L12 FeNi3
functional: vdW-DF3-opt2
C33: 296 GPa
C44: 135 GPa
C66: 135 GPa
experiment: C44 = 123 GPa (rectangular parallelepiped resonance)

cubic zirconium carbide
functional: MS2
calculated electronic band gap: 0.00 eV

A-type cerium(III) oxide
functional: revPBE+D3
calculated electronic band gap: 0.00 eV
experiment: band gap = 2.4 eV (optical measurement)

thulium phosphate (TmPO4) [I41/amd]
functional: r2SCANh
C33: 410 GPa
C44: 89.4 GPa
C66: 23.4 GPa
experiment: C44 = 67 GPa (zircon, earlier measurement), C66 = 16 GPa (zircon, earlier measurement)

rock salt magnesium sulfide
functional: r2SCAN+D3
calculated electronic band gap: 3.50 eV

Ba5Nb4O15 [P-3m1]
functional: HSE06
remark: of the electrons alone, at long wavelengths
refractive index (RI): 2.09
refractive index anisotropy (Δn): 0.121

α-Zn3P2 [P42/nmc], on the r2SCAN structure
functional: CAM-B3LYP
calculated smallest valence-to-conduction band separation at the same k-point: 3.48 eV
experiment: band gap = 1.5 eV (300 K, direct)

InSb2Se4Br [C2/m]
functional: PBE0
atomic volume: 29.0 Å³ per atom
experiment: volume = 27.35 Å³/atom (293 K, diffraction)